Crystal & Symmetry & System & Theory & Remark & Result & measured \\
\hline
CaSiS$_{3}$ & No. 221 & - & WC & - & V/N 19.1 A^3/atom & - \\
NbSe & No. 194 & - & r2SCAN+rVV10 & - & V/N 17.9 A^3/atom & - \\
FeNbTi$_{3}$ & No. 12 & - & DFT (r2SCAN) & - & V/N 15.5 A^3/atom & - \\
NiCoFe$_{2}$B$_{4}$ & No. 38 & - & DFT (PBEsol) & - & ΔE$_{f}$ -0.43 eV per atom & - \\
Co$_{2}$Ir$_{3}$Mo & No. 187 & - & HLE17 & - & average DOS within approximately ±0.2 eV of the Fermi level 0.733 states/eV per atom; near-E$_{F}$ spin polarization -31.98 %; largest local spin magnetic moment μ$_{spin}$ 1.922 μB & - \\
Al2SeS & P-6m2 & - & r2SCAN+D3(BJ) & - & electron effective mass m* 0.51 m0 & - \\
BaSeP$_{2}$O$_{8}$ & No. 12 & biaxially strained by -1.5% in the (001) plane & DFT (r2SCAN) & - & computed band gap E$_{g}$ 3.30 eV & - \\
AlGaAu$_{2}$Y & No. 129 & biaxially strained by +0.8% in the (001) plane & DFT (PBEsol) & - & V/N 19.4 A^3/atom & - \\
Mg$_{5}$SrGe$_{2}$O & No. 8 & - & DFT (PBEsol) & - & ΔE$_{f}$ -0.64 eV per atom & - \\
Pd$_{3}$Rh$_{2}$ & No. 166 & P = 4 GPa & rSCAN & - & computed band gap E$_{g}$ 0.00 eV & - \\
SnAlSb & No. 164 & - & BLYP & - & V/N 34.9 A^3/atom & - \\
AlPd$_{3}$Ag$_{5}$ & No. 44 & biaxially strained by +1.2% in the (010) plane & CHGNet 0.3.0 (machine-learned potential) & - & E(ε) − E(0) 1.796 meV/atom; average in-plane normal stress (+ tensile, − compressive) 1.417 GPa & - \\
Au$_{3}$La$_{3}$Sb$_{2}$AsH$_{3}$ & No. 146 & - & WC & - & directionally averaged hole effective mass (harmonic mean) 0.205 m0 & - \\
Rh3Ag2In & P4/mmm & - & DFT (r2SCAN) & - & compression modulus 160 GPa & - \\
CoLa & No. 194 & biaxially strained by +0.5% in the (0001) plane & DFT (PBEsol) & - & average DOS within approximately ±0.2 eV of the Fermi level 0.681 states/eV per atom; Fermi velocity averaged over the Fermi surface 3.742 10⁵ m/s; near-E$_{F}$ spin polarization 5.85 %; largest local spin magnetic moment μ$_{spin}$ 0.701 μB; E$_{MCA}$ (positive: easy axis, negative: easy plane) -0.266 meV/atom; magnetocrystalline anisotropy constant K (K > 0 for an easy axis) -1.969 MJ/m³ & - \\
ordered Hf$_{0.4}$Zr$_{0.6}$N & No. 139 & - & SevenNet-0 (machine-learned potential) & - & elastic constant C$_{44}$ 73.91 GPa; Poisson's ratio from the Hill-averaged bulk and shear moduli 0.338; longitudinal wave velocity of the polycrystalline aggregate 6.455 km/s; speed of sound (shear waves, polycrystal) 3.194 km/s; Debye temperature from elastic constants 465.5 K & - \\
PbSr$_{2}$H$_{8}$ & No. 12 & lattice fixed to that of Sr$_{2}$SnH$_{8}$ & DFT (r2SCAN) & - & mean NN distance 2.100 angstrom; mean distance between the lead site and the 6 closest atoms 1.939 angstrom & - \\
NaLiRaSnS4 & I-4 & - & DFT (PBEsol) & - & V/N 25.1 A^3/atom & - \\
NaAg2AlF6 & Fm-3m & - & hybrid DFT (HSE06) & doubtful & directionally averaged hole effective mass (harmonic mean) 3.545 m0 & - \\
Be4OsGe & F-43m & - & optPBE-vdW & without LO-TO splitting & highest optical phonon frequency at Γ 725 cm^-1 & - \\
TiMnTe4 & P-3m1 & - & DFT (LDA) & - & V/N 23.4 A^3/atom & - \\
Hg$_{6}$Mg$_{2}$Sr & No. 71 & - & r2SCAN+SOC & doubtful: it includes the strain energy of another functional's geometry & ΔE$_{f}$ -0.34 eV per atom & - \\
AgIn4 & R-3m & - & HSEsol & - & average DOS within approximately ±0.2 eV of the Fermi level 0.375 states/eV per atom & - \\
In$_{3}$Cs$_{3}$P$_{2}$ & No. 166 & - & DFT (r2SCAN) & - & average DOS within approximately ±0.2 eV of the Fermi level 1.129 states/eV per atom & - \\
SnCdAs$_{2}$ & No. 40 & biaxially strained by +0.75% in the (001) plane & DFT (PBEsol) & - & average DOS within approximately ±0.4 eV of the Fermi level 0.141 states/eV per atom; E(ε) − E(0) 0.533 meV/atom; average in-plane normal stress (+ tensile, − compressive) 0.429 GPa & - \\
PbFe & No. 191 & parallel (FM) spin order & optPBE-vdW & - & V/N 20.6 A^3/atom & - \\
MnP-type VS & - & biaxially strained by -1.6% in the (010) plane & DFT (r2SCAN) & - & cell parameter a 5.757 angstrom; unit-cell edge length b 3.254 angstrom; unit-cell edge length c 5.668 angstrom; D$_{calc}$ 5.193 g/cm3; mean NN distance 2.307 angstrom; min. S–1NN distance 2.307 angstrom & VS (Pnma): a = 5.854, b = 3.31, c = 5.825 Å (diffraction, on the paper's own axes); unstrained VS (phase not stated): density 4.89 g/cm³ \\
Cd$_{2}$Fe$_{3}$B$_{2}$ & No. 65 & - & MACE-MPA-0 (machine-learned potential) & - & compression modulus 116 GPa & - \\
Mo$_{5}$Ta$_{2}$ & No. 166 & biaxially strained by +1% in the (10$\bar{1}$0) plane & EAM (force field) & - & E(ε) − E(0) 3.936 meV/atom; average in-plane normal stress (+ tensile, − compressive) 3.855 GPa & - \\
C$_{10}$H$_{16}$N$_{2}$O$_{3}$Te$_{4}$ & No. 15 & - & HSE06+D3(BJ) & - & ΔE$_{f}$ -0.04 eV per atom & - \\
Ni$_{14}$MoV & No. 44 & - & hybrid DFT (HSE06) & - & average DOS within approximately ±0.4 eV of the Fermi level 0.655 states/eV per atom & - \\
MnCu$_{2}$Pt$_{2}$ & No. 166 & - & WC & not the ground state & average DOS within approximately ±0.2 eV of the Fermi level 0.704 states/eV per atom; near-E$_{F}$ spin polarization -32.64 %; largest local spin magnetic moment μ$_{spin}$ 3.534 μB & - \\